We ran SevenNet-0 (machine-learned potential) on monoclinic Cu2HgSiSeTe3 in Cm (remark: without LO-TO splitting) and found that its highest optical phonon frequency at Γ is 353 1/cm. When BaGe3Te4 in Pm (+1.5% biaxial strain in the (100) plane) is calculated with r2SCAN meta-GGA, the harmonic mean of the directional hole effective masses is 0.424 m_e, the E_strained − E_unstrained is 1.809 meV/atom and the average in-plane stress (σ_xx + σ_yy)/2 (tensile > 0) is 0.637 GPa. We ran PBEsol+D3(BJ) on tetragonal LaAu2Li2 in I4/mmm and found that its average DOS within approximately ±0.2 eV of the Fermi level is 0.454 states/eV per atom. When hexagonal Mn3SnGe2 in P6/mmm is calculated with GGA-PBEsol, the elastic constant C44 is 79.42 GPa, the Poisson's ratio (Hill) is 0.243, the longitudinal sound velocity v_l (polycrystalline) is 5.822 km s⁻¹, the shear sound speed (polycrystalline) is 3.390 km s⁻¹ and the Θ_D (elastic) is 449.9 K. We ran r²SCAN+rVV10+SOC on orthorhombic La2Ag2AlInGa4 in Pmm2 and found that its mean atomic volume is 21.2 Å³ per atom. When Ag4Zn2SnSiO8 in P1 is calculated with evGW0@r²SCAN, the calculated E_g is 1.66 eV. We ran TASK on orthorhombic Zr5Mo in Cmmm (pressure: 16 GPa) and found that its average DOS within approximately ±0.2 eV of the Fermi level is 1.031 states/eV per atom. We ran PET-OMat-S (machine-learned potential) on tetragonal HfPdHg2 in P4/mmm and found that its G_VRH is 21.68 GPa, its VRH Young's modulus is 60.82 GPa, its elastic constant C11 is 134.2 GPa, its elastic constant C12 is 126.5 GPa, its elastic constant C13 is 80.80 GPa and its elastic constant C33 is 115.8 GPa. We ran M11-L on triclinic Mg4TeSeS10 in P-1 and found that its average DOS within approximately ±0.4 eV of the Fermi level is 0.286 states/eV per atom. When hexagonal NaLaNiCuAs2 in P-6m2 ((0001) in-plane biaxial strain of +1.6%) is calculated with PBEsol+DMFT, the max. long-lived d moment (PM state) is 0.173 μ_B, the maximum equal-time d-shell moment is 1.001 μ_B and the effective mass enhancement is 1.363. When hexagonal Y2Rh6Al3B in P-6m2 is calculated with MACE-MPA-0 (machine-learned potential), the elastic constant C11 is 60.40 GPa, the elastic constant C12 is 253.3 GPa, the elastic constant C13 is 113.9 GPa, the elastic constant C33 is 246.0 GPa and the elastic constant C44 is 60.30 GPa. We ran HISS on orthorhombic FeCuSi in Cmcm and found that its average DOS within approximately ±0.4 eV of the Fermi level is 0.192 states/eV per atom and its maximum site-projected spin moment is 2.699 μ_B. As measured, SrO (Fm-3m) has a formation enthalpy of -592 kJ/mol (298 K, Kubaschewski thermochemical tables). When rock-salt strontia in Fm-3m is calculated with optB88-vdW, the E_form is -3.25 eV atom⁻¹. When cubic BZO is calculated with HSE06 hybrid DFT (remark: doubtful), the harmonic mean of the directional hole effective masses is 1.205 m_e. We ran r²SCAN+D3(BJ) on TiRe3S4Se4 in P3m1 and found that its average DOS within approximately ±0.4 eV of the Fermi level is 0.728 states/eV per atom, its elastic constant C11 is 39.27 GPa, its elastic constant C12 is 79.18 GPa, its elastic constant C13 is 10.87 GPa, its elastic constant C33 is 56.75 GPa and its elastic constant C44 is 14.10 GPa. We ran r2SCAN meta-GGA on orthorhombic MgRuIn in Amm2 and found that its E_form is -0.10 eV atom⁻¹.